Computed values

Compound & Space group & Case & Functional & Remark & Result & expt. \\
\hline
VNbF$_6$ & I4/mmm & +1% strain applied along the [110] axis & LDA & - & calculated band-gap energy 0.00 eV & - \\
In$_6$TeS$_5$ & Cm & - & rVV10 & - & bulk elastic modulus 27 GPa & - \\
Ni$_2$La$_2$O$_3$N & Fmmm & - & r2SCAN & without LO-TO splitting & top zone-centre optical mode 598 cm⁻¹ & - \\
GaRh$_7$ & Fm$\bar{3}$m & - & PET-OMat-S (machine-learned potential) & - & frequency of the lowest Γ-point optical mode (negative values denote imaginary frequencies) 107.8 cm⁻¹ & - \\
Zr6RhNi & Pm-3 & - & HSE06 & - & calculated band-gap energy 0.00 eV & - \\
Al$_3$Ga$_2$InSb$_6$ & P3m1 & pressure: 4 GPa & HSE06 & - & frequency of the lowest Γ-point optical mode (negative values denote imaginary frequencies) 28.51 cm⁻¹ & - \\
Ag3As11 & Cm & +2% biaxial strain in the (001) plane & PBEsol & - & calculated band-gap energy 0.28 eV & - \\
HgZn3SeTe3 & Pmm2 & +3.38% shear strain between [100] and [010] & SevenNet-l3i5 (machine-learned potential) & - & strain energy per atom 1.087 meV per atom; shear stress 0.347 GPa & - \\
Al$_2$ZnS$_4$ & R$\bar{3}$m & - & DD-r2SCANH & - & calculated E$_g$ (direct) 3.305 eV & - \\
CoNi5 & P4/mmm & - & r2SCAN+rVV10 & - & N(E) within ~0.2 eV of E$_F$ 1.062 states/eV per atom; spin polarization near E$_F$ -75.60 %; largest atomic spin magnetic moment 1.985 Bohr magnetons & - \\
ordered Ba$_{0.5}$Sr$_{1.5}$Zn & P4mm & -1% strain applied along the [001] axis & HSE06 & - & frequency of the lowest Γ-point optical mode (negative values denote imaginary frequencies) 31.49 cm⁻¹ & - \\
KSbF$_6$ & R$\bar{3}$ & - & PBEsol & without LO-TO splitting & top zone-centre optical mode 615 cm⁻¹ & - \\
Cd3Zn2SeTe4 & R3m & - & PET-OMat-S (machine-learned potential) & - & isotropic shear modulus μ (Hill approximation) 15.76 GPa; VRH Young's modulus 41.60 GPa; second-order elastic constant C$_{11}$ 62.09 GPa; second-order elastic constant C$_{12}$ 27.45 GPa; second-order elastic constant C$_{13}$ 23.88 GPa; second-order elastic constant C$_{33}$ 71.57 GPa & - \\
AgAuCa & Imma & - & LDA & doubtful: it includes the strain energy of another functional's geometry & formation energy per atom -0.46 eV atom⁻¹ & - \\
Al$_9$PtMoW & P312 & - & PBEsol & - & bulk elastic modulus 143 GPa & - \\
BiY$_6$O$_{12}$ & R$\bar{3}$ & - & SG4 & - & average volume per atom 13.7 Å^3/atom & - \\
SbAlPAs & P-4m2 & - & HSE06 & - & average volume per atom 26.2 Å^3/atom & - \\
MnO & Cmc2$_1$ & - & PBEsol+SOC & doubtful: the gap is so narrow that the bands may be crossed or inverted & calculated band-gap energy 0.07 eV & MnO (Fm-3m): band gap 3.7 eV \\
ZnAgCuSiSTe$_3$ & P1 & +1.6% (001) biaxial strain & r2SCAN & - & average volume per atom 26.0 Å^3/atom & - \\
In$_2$CS & I$\bar{4}$2d & - & rSCAN & - & calculated E$_g$ (direct) 0.947 eV & - \\
ScLaO$_3$ & P$\bar{6}$m2 & - & PET-OMat-S+D3(BJ) (machine-learned potential) & - & frequency of the lowest Γ-point optical mode (negative values denote imaginary frequencies) 100.0 cm⁻¹; directionally averaged lattice thermal conductivity κ$_L$ at 300 K 8.691 W/(m·K); 300 K lattice thermal conductivity (LTC) transverse to the c axis 7.580 W/(m·K); κ$_{ph}$ ∥ c at 300 K 10.91 W/(m·K); average κ$_L$ at 300 K (isotopically pure) 8.693 W/(m·K) & - \\
CeLi$_2$CsCl$_6$ & R$\bar{3}$ & - & MACE-MPA-0 (machine-learned potential) & - & formation energy per atom -2.14 eV atom⁻¹ & - \\
AlTi$_2$Sb$_3$ & P$\bar{4}$m2 & - & optB88-vdW & - & N(E) within ~0.2 eV of E$_F$ 0.518 states/eV per atom & - \\
chalcostibite CuSbS$_2$ & Pnma & +2.4% strain applied along the [100] axis & HSE06 & - & average volume per atom 21.4 Å^3/atom & unstrained CuSbS2 (Pnma): volume 20.69 Å³/atom (diffraction) \\